Calculated properties

chalcopyrite MgSiAs₂ / G0W0 with spin-orbit coupling / calculated band gap 2.08 eV [lab value: optical gap 1.83 eV (at an unstated temperature)]
B2TeF6 (P3121) / hybrid DFT (HSE06) / calculated band gap 2.68 eV
ScHfO3F (P21/c) / hybrid DFT (HSE06) / calculated band gap 5.49 eV
orthorhombic ordered NiGe₀.₅Si₀.₅ (Pmn2₁) / DFT (LDA) / calculated band gap 0.00 eV
cubic Al3 C1 Hf3 (Fd3̄m) / hybrid DFT (HSE06) / calculated band gap 0.00 eV
cubic Li1 Mg1 Rh1 Si1 (F4̄3m) / hybrid DFT (HSE06) / calculated band gap 0.00 eV
monoclinic Ag2 Ga2 S3 Te1 (C2) / hybrid DFT (HSE06) / calculated band gap 1.92 eV
Cd4ZnO5 (I4/m) / hybrid DFT (HSE06) / calculated band gap 1.10 eV [lab value: Cd0.8Zn0.2O (alloy, Fm-3m): optical gap 2.52 eV (film, Optical gap)]
Rb2LaPd5As2 (Cmcm) / DFT (r2SCAN) / calculated band gap 0.00 eV
tetragonal Mg1 Mo1 O6 Sr2 (I4/m) / DD-r2SCANH with spin-orbit coupling / calculated band gap 4.34 eV [lab value: band gap 2.7 eV (powder, diffuse reflectance)]
tetragonal Cd1 Mo1 O6 Te1 (P4̄2₁m) / hybrid DFT (HSE06) / calculated band gap 4.39 eV [lab value: band gap 3.59 eV (tetragonal)]
tetragonal Al2 Ga5 In1 N8 (I4̄m2) / hybrid DFT (HSE06) / calculated band gap 3.02 eV
rhombohedral Ag1 C1 Ti2 (R3̄m) / DFT (r2SCAN) / calculated band gap 0.00 eV
tetragonal Ba1 O1 (I4₁md) / DFT (r2SCAN) / calculated band gap 2.93 eV [lab value: Ba1 O1 (phase not stated): band gap 3.98 eV (2 K, direct, at X)]
monoclinic Al1 In1 Se3 (Cc) / hybrid DFT (HSE06) / calculated band gap 2.52 eV
monoclinic Al1 La2 O6 V1 (C2/m) / hybrid DFT (HSE06) / calculated band gap 2.79 eV
monoclinic Cl1 H1 In1 N1 (Pm) / HSE06+D3 / calculated band gap 1.29 eV
monoclinic S1 Se1 W1 (Pc) / vdW-DF3-opt2 / calculated band gap 0.96 eV [lab value: S1 Se1 W1 (P3m1): optical gap 1.9 eV (film, 1 layer, 0 K, photoluminescence)]
hexagonal ordered CaTe₀.₅S₀.₅ (P6₃/mmc) / hybrid DFT (HSE06) / calculated band gap 2.12 eV
monoclinic Br1 Hf1 I1 N2 Zr1 (P2₁/m) / DFT (r2SCAN) / calculated band gap 2.14 eV
Ca2PbSnSi2O10 (P-1) / hybrid DFT (HSE06) / calculated band gap 4.00 eV
Ag16PbMg7Ge8Se32 (P-4) / hybrid DFT (HSE06) / calculated band gap 1.19 eV
orthorhombic C1 F1 In1 N2 (Cmmm) / DFT (r2SCAN) / calculated band gap 1.54 eV
Cu3PaTe4 (P-43m) / r2SCAN+rVV10 / calculated band gap 0.39 eV